compound	symmetry	lab value	method	volume [Å³/atom]
NbC	P63/mmc	NbC (Fm-3m): volume 11.16 Å³/atom (diffraction)	PET-OMAD-S (machine-learned potential)	11.2